Computed values

| Compound | Space group | System | Theory | Result | measured |
|---|---|---|---|---|---|
| tetragonal Fe$_{3}$Co$_{2}$Ni | P4/mmm | - | DFT (PBEsol) | electronic density of states near the Fermi level (within about 0.2 eV) 1.035 states/eV per atom; spin polarisation in the vicinity of the Fermi level -72.72 %; max. atomic spin moment m$_{s}$ 2.722 μB | - |
| tetragonal TaRhCo$_{2}$ | P4/mmm | - | revPBE | electronic density of states near the Fermi level (within about 0.2 eV) 0.894 states/eV per atom; Fermi-surface average of v$_{F}$ 2.929 10⁵ m/s | - |
| rhombohedral Li$_{4}$CoZnIn$_{2}$ | R3m | under biaxial strain of +1.6% in the (10$\bar{1}$0) plane | PW91 | electronic density of states near the Fermi level (within about 0.2 eV) 0.467 states/eV per atom | - |
| tetragonal PtPb$_{4}$ | P4/nbm | - | LAK | electronic density of states near the Fermi level (within about 0.2 eV) 0.466 states/eV per atom | - |
| PtNi3Si4 | Pm | +1.5% biaxial strain in the (001) plane, other dimensions held | DFT (r2SCAN) | electronic density of states near the Fermi level (within about 0.2 eV) 0.261 states/eV per atom; strain energy 7.198 meV atom⁻¹; average in-plane normal stress (+ tensile, − compressive) 6.002 GPa | - |
| WMoN2 | P-3m1 | +0.8% biaxial strain in the (10-10) plane | DFT (PBE) | electronic density of states near the Fermi level (within about 0.2 eV) 0.462 states/eV per atom; Fermi-surface average of v$_{F}$ 7.114 10⁵ m/s; strain energy 2.938 meV atom⁻¹; average in-plane normal stress (+ tensile, − compressive) 5.947 GPa | - |
| Sb2RuAlO6 | C2/m | at 12 GPa | revTPSS | electronic density of states near the Fermi level (within about 0.2 eV) 0.285 states/eV per atom; spin polarisation in the vicinity of the Fermi level -27.38 % | - |
| tetragonal CaSn$_{2}$ZnSe$_{4}$ | P4mm | - | rev-vdW-DF2 | electronic density of states near the Fermi level (within about 0.2 eV) 0.216 states/eV per atom | - |
| TaVS5 | I4mm | at 3 GPa | DFT (PBEsol) | electronic density of states near the Fermi level (within about 0.2 eV) 0.539 states/eV per atom | - |
| tetragonal MoN | I4/mmm | - | DFT (PBEsol) | electronic density of states near the Fermi level (within about 0.2 eV) 0.453 states/eV per atom; Fermi-surface average of v$_{F}$ 4.913 10⁵ m/s | - |
| orthorhombic La$_{2}$Co$_{3}$ | Cmce | under biaxial strain of +2% in the (001) plane | DFT (PBE) | electronic density of states near the Fermi level (within about 0.2 eV) 0.952 states/eV per atom; spin polarisation in the vicinity of the Fermi level -28.97 %; max. atomic spin moment m$_{s}$ 0.828 μB; strain energy 1.233 meV atom⁻¹; average in-plane normal stress (+ tensile, − compressive) 0.559 GPa | unstrained La2Co3 (Cmce): ordered moment 0.35 μB (powder, for Co, neutron diffraction) |
| orthorhombic VGeSi | Fdd2 | under uniaxial strain of +1.5% in the [100] direction | LDA (VWN) | electronic density of states near the Fermi level (within about 0.2 eV) 0.644 states/eV per atom | - |